{"formula": "HMgPd3", "sg": "Pm-3m", "xc": "PBEsol, Reuss's bound at 300 K", "Reuss lower bound on the bulk modulus at T = 300 K from GGA-PBEsol [GPa]": 141}
{"formula": "AlB2-type ZrB2", "sg": "P6/mmm", "xc": "PBEsol, Reuss's bound at 300 K", "Reuss lower bound on the bulk modulus at T = 300 K from GGA-PBEsol [GPa]": 242.1, "experiment": "bulk modulus 240.1 GPa (single crystal, 300 K, rectangular parallelepiped resonance)"}
{"formula": "B2Ta3", "sg": "P4/mbm", "xc": "PBEsol, Reuss's bound at 300 K", "Reuss lower bound on the bulk modulus at T = 300 K from GGA-PBEsol [GPa]": 270}
{"formula": "B4C4SmTh", "sg": "P4/m", "xc": "PBEsol, Reuss's bound at 300 K", "Reuss lower bound on the bulk modulus at T = 300 K from GGA-PBEsol [GPa]": 174}
{"formula": "La2Sb3Sr2", "sg": "I2_13", "xc": "PBEsol, Reuss's bound at 300 K", "Reuss lower bound on the bulk modulus at T = 300 K from GGA-PBEsol [GPa]": 44.7}
{"formula": "H4TaTi", "sg": "I4_1/amd", "xc": "PBEsol, Reuss's bound at 300 K", "Reuss lower bound on the bulk modulus at T = 300 K from GGA-PBEsol [GPa]": 161.8}
{"formula": "SrNbO3", "sg": "I4/mcm", "xc": "PBEsol, Reuss's bound at 300 K", "Reuss lower bound on the bulk modulus at T = 300 K from GGA-PBEsol [GPa]": 169}
{"formula": "PRhY", "sg": "P6_3/mmc", "xc": "PBEsol, Reuss's bound at 300 K", "Reuss lower bound on the bulk modulus at T = 300 K from GGA-PBEsol [GPa]": 122.8}
{"formula": "Bi3CuZr5", "sg": "P6_3/mcm", "xc": "PBEsol, Reuss's bound at 300 K", "Reuss lower bound on the bulk modulus at T = 300 K from GGA-PBEsol [GPa]": 110.5}
{"formula": "AlCuLi", "sg": "P-62m", "xc": "PBEsol, Reuss's bound at 300 K", "Reuss lower bound on the bulk modulus at T = 300 K from GGA-PBEsol [GPa]": 73}
{"formula": "La3P8Th5", "sg": "R-3m", "xc": "PBEsol, Reuss's bound at 300 K", "Reuss lower bound on the bulk modulus at T = 300 K from GGA-PBEsol [GPa]": 101.4}
{"formula": "AlBBe", "sg": "F-43m", "xc": "PBEsol, Reuss's bound at 300 K", "Reuss lower bound on the bulk modulus at T = 300 K from GGA-PBEsol [GPa]": 137}